DFT results

Crystal & Space group & Functional & Result & experimental value \\
\hline
Mg3Sb2 & P-3m1 & PBEsol & E$_{form}$ -0.37 eV/atom & formation enthalpy = -240 kJ/mol (298 K, thermochemical tables) \\
Ti2AlN & P63/mmc & PBE & a-axis lattice constant 2.995 angstrom; cell length c 13.64 angstrom; mass density 4.287 g/cm^3; average distance from each atom to its closest neighbor 2.271 angstrom; shortest N nearest-neighbour distance 2.083 angstrom; distance from N to its farthest first-shell neighbor 2.083 angstrom & a = 2.999, c = 13.65 Å, density = 4.29 g/cm³ (hexagonal H phase, calculated from lattice parameters) \\